Ag3AuIn5Sn3 [Cm] | HSE03 | near-Fermi-level density of states (DOS, window half-width ≈ 0.4 eV): 0.334 states/eV per atom
Ga4Al2N5P [Cm], at 2 GPa | DFT (LDA) (remark: doubtful: the gap is so narrow that the bands may be crossed or inverted) | calculated electronic band gap: 0.08 eV
Zr2Mo3WO16 [P1] | DFT-PBEsol | average electron effective mass: 1.84 m0
CuInTe2 [I-42d], [001] axis strained uniaxially by -2.25% | DFT-HSE06 | calculated smallest valence-to-conduction band gap at the same k-point: 1.015 eV | total energy per atom referenced to zero strain: 1.833 meV atom⁻¹ | σ (uniaxial, tension positive): -0.824 GPa [lab value: unstrained CuInTe2 (I-42d): band gap 0.95 eV]
Co3AsO8 [R-3m] | PET-OMat-S (machine-learned potential) | elastic tensor component C44: 65.11 GPa | isotropic Poisson ratio (VRH): 0.253 | longitudinal wave speed cL in a polycrystal: 6.047 km s⁻¹ | aggregate shear-wave velocity VS: 3.478 km s⁻¹ | Debye characteristic temperature from elastic data: 522.8 K
IrAgZnGa [F-43m] | DFT-PBEsol | crystal density: 12.50 g/cc | mean nearest-neighbour distance: 2.658 Å | lattice constant a: 6.138 Å | average of the 8 shortest interatomic distances from the Ag site: 2.658 Å
Hf5Co [Cmmm] | DFT (LDA) (remark: doubtful: it includes the strain energy of another functional's geometry) | E_form: -0.05 eV atom⁻¹
ScNb3C2P2 [P3m1], [1-100] axis strained uniaxially by +0.5% | PBEsol+DMFT | largest persistent d-electron local moment in the paramagnet: 0.094 μ_B | largest instantaneous d-shell moment m_inst: 1.685 μ_B | m*/m_band: 1.064
La2Ir3InSi4 [P-4m2], at 1.5 GPa | DFT-r2SCAN | calculated electronic band gap: 0.00 eV
Fe8Al2Si [C2/m], in the ferromagnetic phase | DFT-PBEsol | near-Fermi-level density of states (DOS, window half-width ≈ 0.4 eV): 1.011 states/eV per atom | spin polarization P close to the Fermi level: 31.72 % | max. atomic spin moment ms: 2.014 μ_B
CsRbAu2SSe [Amm2] | PET-MAD-S 1.6+D3(BJ) (machine-learned potential) (remark: without LO-TO splitting) | top zone-centre optical mode: 335 cm⁻¹
TaTi2Se6 [C2/m], in the unit cell of TaSn2Se6 | DFT-PBEsol | total magnetic moment per atom: 0.07 Bohr magnetons per atom
TiZr6Bi [P3] | DFT-r2SCAN | crystal density: 7.400 g/cc | mean nearest-neighbour distance: 2.877 Å | lattice constant a: 7.991 Å | c: 9.790 Å
LiNbO3-type ZnSnO3 [R3c], [1-100] axis strained uniaxially by +2.4% | DFT-PBEsol | V/N: 11.4 Å³ per atom
CrSeS [P3m1] | rev-vdW-DF2 | bulk modulus B: 48 GPa
Mg3MnO4 [Pmmm] | DFT (LDA) | average electron effective mass: 2.11 m0
PtAuAg2 [R-3m], [0001] axis strained uniaxially by +2.4% | PET-MAD-S 1.6 (machine-learned potential) | total energy per atom referenced to zero strain: 4.127 meV atom⁻¹ | σ (uniaxial, tension positive): 3.282 GPa
HfNb3In2 [P1], -2% (001) biaxial strain | SevenNet-l3i5 (machine-learned potential) | total energy per atom referenced to zero strain: 7.109 meV atom⁻¹ | average in-plane stress (tensile positive): -2.915 GPa
Ga4PAsBiSb [Pm] | DFT-r2SCAN | V/N: 25.8 Å³ per atom
Mo2Ru3Ni3 [P-6m2] | PET-OMat-S (machine-learned potential) | V/N: 13.2 Å³ per atom
Li2HgGeS2Se2 [Fmm2], +2% (001) biaxial strain, out-of-plane dimension fixed | SCAN+rVV10 | average electron effective mass: 0.18 m0
chalcopyrite CdSiAs2 | PET-OMat-S (machine-learned potential) | V/N: 24.8 Å³ per atom
TaNiGa [P-62m], -1% (0001) biaxial strain | DFT-r2SCAN | lattice constant a: 6.231 Å | c: 3.736 Å | crystal density: 12.27 g/cc | mean nearest-neighbour distance: 2.453 Å | distance from gallium to the closest atom in its first coordination shell: 2.369 Å | longest Ga–X distance (X = first-shell neighbor): 2.443 Å
MnNi5Fe2 [I4/mmm], -2% (001) biaxial strain | PBEsol+DMFT | calculated electronic band gap: 0.00 eV